First-principles data

| compound | symmetry | case | theory | remark | calculated VBM–CBM gap [eV] | experiment |
|---|---|---|---|---|---|---|
| Ca2N2I | C2/c | (010) surface, film thickness 8.1 Å | HSEsol | - | 1.55 | - |
| CaC4O4 | I4_1/amd | (110) surface, film thickness 4.9 Å | HSE06 | - | 5.25 | - |
| La4InTe3 | I4/mmm | (100) surface, film thickness 6.4 Å | HSE12 | - | 0.00 | - |
| NbMo2 | I4/mmm | - | BLYP | - | 0.00 | - |
| AuCuIn | - | (001)-oriented slab, film thickness ~14 Å, plane indexed on the ordered lattice, Sn replacing the outermost In atoms | HSE06 | - | 0.00 | - |
| NiCu5Al6 | Cmmm | (010) surface, film thickness 6.2 Å | HSE06 | - | 0.00 | - |
| Be2Ru | P6_3/mmc | (10-10) surface, film thickness 3.7 Å | HSE06 | - | 0.00 | bulk Be2Ru (phase not stated): band gap 0 eV (a metal, no gap) |
| La2In | Pnma | - | BLYP | - | 0.00 | - |
| VSnSe4 | C2/m | - | rVV10 | - | 0.00 | - |
| MgSc2O | R3m | (11-20) surface, film thickness 9.6 Å | r2SCAN | - | 0.00 | - |
| BaPdCuGa2 | P4/nmm | (110) surface, 4.4 Å film | HSE06 | - | 0.00 | - |
| Nb6NiCu | I4/mmm | (100) surface, 9.3 Å film | HISS | - | 0.00 | - |
| Y2ScN3 | Immm | (010) surface, 9.5 Å film | HISS | - | 1.72 | - |
| Zr3PdPt3As4 | Cm | - | HSE06 | - | 1.24 | - |
| CuF3 | C2/m | - | rVV10 | - | 0.72 | - |
| RuRh5Al6 | Immm | (001) surface, film thickness 6.3 Å | HSE06 | - | 0.00 | - |
| PtF4 | I4_1md | - | HSEsol | - | 3.40 | - |
| NbRuCo | P6_3/mmc | (11-20) surface, film thickness 8.4 Å | HISS | - | 0.00 | - |
| ScGeTaO6 | P42nm | - | HSE06 | - | 4.09 | - |
| Co3Ni | Pmmn | (100) surface, film thickness 4.0 Å | HSE06 | - | 0.00 | - |
| InSbSe3 | P3m1 | - | HSE06+D3 | - | 0.90 | InSbSe3 (Pnma): band gap 0.92 eV (optical measurement) |
| BaSrCa2Sb2O | I4mm | (100) surface, 7.2 Å film | PBEsol | - | 0.00 | - |
| hexagonal URe2 | - | - | LDA | - | 0.00 | - |
| Sc2S3 | Fddd | (100) surface, film thickness 3.7 Å | HSEsol | - | 2.87 | bulk Sc2S3 (Fddd): band gap 2.8 eV |
| ZnIn8 | I4/mmm | (110) surface, 14.0 Å film | PBEsol | - | 0.00 | - |
| YInGaN3 | - | (100)-oriented slab, film thickness ~11 Å, plane indexed on the ordered lattice, Sb replacing the outermost N atoms | HISS | - | 0.77 | - |
| Y2PdAuAl4 | Amm2 | (010) surface, film thickness 8.7 Å | r2SCAN | - | 0.00 | - |
| Tl5In3Te4 | P3m1 | - | HSE06 | - | 0.00 | - |
| HfTiAsP | P-3m1 | (11-20) surface, film thickness 3.6 Å | r2SCAN | doubtful | 0.00 | - |
| Np2Rh2In | P4/mbm | (100) surface, film thickness 3.7 Å | HSE06 | - | 0.00 | - |
| Zr2MoB6 | P6/mmm | (10-10) surface, film thickness 13.9 Å | PBEsol | - | 0.00 | - |
| CoMoP2 | P6_3/mmc | (11-20) surface, film thickness 8.2 Å | HSE06 | - | 0.00 | - |